DFT results

| Crystal | Symmetry | Case | Theory | Result | measured |
|---|---|---|---|---|---|
| RbPbCl3 | R-3 | +0.8% biaxial strain in the (11-20) plane | HSE06 | computed direct gap E_g,dir 4.758 eV; E(ε) − E(0) 0.139 meV per atom; avg. in-plane stress (+ = tension) 0.102 GPa | - |
| monoclinic HfZrO4 | Pm, #6 | - | WC | computed direct gap E_g,dir 3.903 eV | - |
| monoclinic Al3BNP3 | Cm, #8 | +1% biaxial strain in the (010) plane | HSE06 | computed direct gap E_g,dir 0.834 eV; median optical transition energy E_med 5.781 eV | - |
| orthorhombic Ta3N5 | - | - | r2SCAN | computed direct gap E_g,dir 1.818 eV | - |
| monoclinic Hg6Zn4Se2TeS7 | Pm, #6 | on the lattice of Cd6Zn4Se2TeS7 | HSE06 | computed direct gap E_g,dir 0.251 eV | - |
| hexagonal GaAlSe2 | P-6m2, #187 | -1% biaxial strain in the (0001) plane | LDA | computed direct gap E_g,dir 1.482 eV | - |
| delafossite AgAlO2 | R-3m, #166 | -0.8% uniaxial strain along [1-100] | HSE06 | computed direct gap E_g,dir 4.180 eV; E(ε) − E(0) 0.650 meV per atom; uniaxial stress (tension positive) -2.275 GPa | - |
| LiO2Br | P42/ncm | -2.4% biaxial strain in the (001) plane | HSE06+D3 | computed direct gap E_g,dir 3.058 eV | - |
| rhombohedral Hg6S5Te | R3, #146 | - | B3LYP | computed direct gap E_g,dir 0.467 eV | - |
| monoclinic ZrSn2S4Se2 | C2/m, #12 | - | HSEsol | computed direct gap E_g,dir 1.290 eV | - |
| orthorhombic Sr2Ta2O7 | Cmc21, #36 | +0.75% uniaxial strain along [010] | SCAN | computed direct gap E_g,dir 3.375 eV | unstrained Sr2Ta2O7 (Cmcm): band gap = 4.6 eV |
| Y2SnTe4 | Cm | at 1.5 GPa | HSE06 | computed direct gap E_g,dir 1.092 eV; hole effective mass (harmonic mean over directions) 0.646 m0 | - |
| tetragonal Sb3Cl14Br | I4/m, #87 | - | HSE06 | computed direct gap E_g,dir 1.345 eV | - |
| rhombohedral MgBe4SSe4 | R3m, #160 | - | PBE0 | computed direct gap E_g,dir 4.621 eV | - |
| rhombohedral CaSbTe3 | R-3, #148 | - | PBE0-1/3 | computed direct gap E_g,dir 2.763 eV | - |
| orthorhombic Tl2Ga2Se3S | Fmm2, #42 | - | HSE06 | computed direct gap E_g,dir 1.090 eV | - |